1. Sr2Mo0.25Ru0.75O4 (#139), random solid solution: r2SCAN+U (remark: One of its two starts of the spins gave no result, and may have been far lower, so its energies are only upper limits) volume 14 Å³/atom
2. Ag2SnSe2S (Cmc21): r2SCAN+rVV10 volume 26 Å³/atom
3. Zr2Si0.5Ir0.5 (I4/mcm), random alloy: DFT (r2SCAN) volume 20 Å³/atom
4. Pt0.933Ag0.067S (P42/mmc), random alloy: DFT (r2SCAN) volume 19 Å³/atom
5. Mn0.5Sc0.5Ni (#221), random solid solution: DFT (r2SCAN) volume 14 Å³/atom
6. Cr0.25Zr0.75N (Fm-3m), random alloy: DFT (r2SCAN) volume 11 Å³/atom
7. Al2GaP3 (#9): DFT (r2SCAN) volume 20 Å³/atom
8. Os2RbO6 beta-pyrochlore: DFT (r2SCAN) volume 14 Å³/atom [experiment: volume 14.37 Å³/atom (300 K, diffraction)]
9. RuLaSi (#129): DFT (r2SCAN) volume 22 Å³/atom [experiment: volume 20.92 Å³/atom (diffraction)]
10. CoEr6Te2 (#38): r2SCAN+rVV10 volume 25 Å³/atom
11. Ni0.5Pt0.5Si (#62), random solid solution: DFT (r2SCAN) volume 14 Å³/atom
12. SnSTe (25% Te) (#62), random solid solution: r2SCAN+rVV10 volume 27 Å³/atom
13. As0.733Sb1.267Te3 (R-3m), random alloy: r2SCAN+rVV10 volume 31 Å³/atom
14. K2NaH2IO6·4H2O (#2): r2SCAN+rVV10 volume 10 Å³/atom [experiment: volume 10.39 Å³/atom (diffraction)]
15. Zr0.926Te0.074Se2 (P-3m1), random alloy: r2SCAN+rVV10 volume 26 Å³/atom
16. CuIn0.9Sc0.1O2 (R-3m), random alloy: DFT (r2SCAN) volume 14 Å³/atom
17. Ni2UB2C (#139): DFT (r2SCAN) volume 11 Å³/atom
18. ZrFe0.75Co0.25Si (#62), random solid solution: DFT (r2SCAN) volume 15 Å³/atom
19. GaCuF6 (#12): r2SCAN+rVV10 volume 11 Å³/atom
20. MgMo0.5Cr0.5O4 (#12), random solid solution: DFT (r2SCAN) volume 13 Å³/atom
21. ZrTe1.5Se1.5 (#11), random solid solution: r2SCAN+rVV10 volume 27 Å³/atom
22. (Ta0.25Cr0.75)2AlC (#194), random solid solution: DFT (r2SCAN) volume 12 Å³/atom
23. LiInMo3O8 (P3m1): DFT (r2SCAN) volume 11 Å³/atom
24. Sc5O7 (#12): DFT (r2SCAN) volume 11 Å³/atom